- O3-NaRhO2, -0.75% biaxial strain in the (0001) plane: DFT-PBEsol computed band gap 1.2 eV; vs expt.: unstrained NaRhO2 (R-3m): band gap = 1.8 eV (298 K, UV-vis diffuse reflectance)
- cubic perovskite KNbO3, +0.75% biaxial strain in the (001) plane: AM05 volume 13 Å³ per atom; vs expt.: unstrained KNbO3 (P4mm): volume = 12.98 Å³/atom (diffraction)